Computed values

Within GGA-PBE, face-centered cubic Ru is found to have a V/N of 13.8 Å^3/atom. Measurements on Ru (P63/mmc) find a volume of 13.55 Å³/atom (diffraction).
Within GFN1-xTB (tight binding), Ga4SbPAs2 [Pm] (1 + 1 superlattice) is found to have a V/N of 24.8 Å^3/atom.
Within r2SCAN+D3(BJ), HfSnCl8 [P2] (1 + 1 superlattice) is found to have a V/N of 26.8 Å^3/atom.
Within PET-OMat-S+D3(BJ) (machine-learned potential), ordered Hg0.5Zn0.5Se0.5Te0.5 [Pmm2, No. 25] is found to have a V/N of 28.7 Å^3/atom.
Within PET-MAD-S 1.6 (machine-learned potential), Cr3Si-type Nb3Al is found to have a V/N of 17.5 Å^3/atom.
ordered Ta0.5Nb0.5MoS4 [Pm, No. 6] (1 + 1 superlattice) was studied in rVV10, where its V/N equals 19.1 Å^3/atom.
CaLaPbSn5 [Pmmm] (2 + 2 superlattice) was studied in GGA-PBEsol, where its V/N equals 26.6 Å^3/atom.
L12 NbCo3 [Pm-3m] was studied in WC, where its V/N equals 11.6 Å^3/atom.
PdCuSn2 [Pmma, No. 51] was studied in PET-MAD-S 1.6 (machine-learned potential), where its V/N equals 19.5 Å^3/atom.
ScBN2 [P3m1] was studied in GGA-PBEsol, where its V/N equals 10.0 Å^3/atom.
Within PET-MAD-S 1.6 (machine-learned potential), ordered Cd0.75Zn0.25S0.5Te0.5 [Pm, No. 6] is found to have a V/N of 28.4 Å^3/atom.
Within Stillinger-Weber (force field), CdHgZnS3 [P3m1, No. 156] is found to have a V/N of 23.1 Å^3/atom.
Zr2HfTaGe4 [Pmmm, No. 47] (2 + 2 superlattice) was studied in PET-MAD-S 1.6 (machine-learned potential), where its V/N equals 18.3 Å^3/atom.
Sc2AlInN4 [Pmma] (2 + 2 superlattice) was studied in GGA-PBEsol, where its V/N equals 11.0 Å^3/atom.
Within GGA-PBE, Sc2TaNbO8 [Cmmm] (2 + 2 superlattice) is found to have a V/N of 12.2 Å^3/atom.
Within PET-MAD-S 1.6 (machine-learned potential), Cu2In5Sn [P4mm] is found to have a V/N of 21.7 Å^3/atom.